formula  space group  case  functional  result  expt.
Ga2Al3P3Sb2  #44  -  r²SCAN  calculated min. direct gap 1.160 eV  -
In4Ni4Bi3Sb  #215  -  HSE06  volume per atom 21 Å³ per atom  -
AgMn2InTe4  I-42m  -1.5% biaxial strain in the (001) plane  r²SCAN  calculated E_gap 1.5 eV  -
Ba2Mg3Al  #166  -  HISS  volume per atom 32 Å³ per atom  Ba2Mg3Al (P63/mmc): volume = 29.41 Å³/atom (293 K, diffraction)